First-principles data

TiIrPt (space group P6<sub>3</sub>/mmc) by DFT-LDA => volume 14.5 Å^3/atom
Ti<sub>2</sub>MoAl (space group P4/mmm) by HSE => volume 16.0 Å^3/atom
cuprite cuprous oxide, (110) biaxial strain, ε = +1% by rigid-ion Morse (force field) => volume 13.0 Å^3/atom [measured: unstrained Cu2O (Pn-3m): volume = 12.96 Å³/atom (diffraction)]
ZrCoBi (space group F-43m) by vdW-DF2 => volume 21.7 Å^3/atom
GaAlN<sub>2</sub> (space group P4/nmm), pressure: 2.5 GPa by SCAN (remark: doubtful: the cell isn't fully relaxed) => volume 8.7 Å^3/atom
SrAgSi (space group I-4m2) by HSE => volume 25.5 Å^3/atom
Ga3SeS2 (space group P-1) by r2SCAN+D3(BJ) => volume 22.6 Å^3/atom
AgMgSn (space group I4mm) by GGA-PBEsol => volume 20.7 Å^3/atom
Zr<sub>2</sub>MoAu (space group Fm-3m) by MS-PBEl => volume 19.0 Å^3/atom
Au<sub>3</sub>Al (space group R-3m) by mBEEF => volume 16.8 Å^3/atom
Ag<sub>2</sub>ScGe (space group P4/mmm) by PET-OMat-S (machine-learned potential) => volume 18.7 Å^3/atom
CoGe<sub>2</sub> (cobalt digermanide) (space group I4/mcm) by DFT-LDA => volume 13.2 Å^3/atom
chalcopyrite copper indium sulfide, (100) biaxial strain, ε = -3% by AM05 => volume 20.7 Å^3/atom [measured: unstrained CuInS2 (I-42d): volume = 21.20 Å³/atom (diffraction)]
PbGe<sub>3</sub>C<sub>2</sub> (space group P3m1), pressure: 5 GPa by r2SCAN+SOC => volume 16.9 Å^3/atom
Hf2CoP (space group Amm2) by GGA-PBEsol => volume 15.6 Å^3/atom
CsAlSe<sub>2</sub> (space group Ama2) by r²SCAN => volume 38.8 Å^3/atom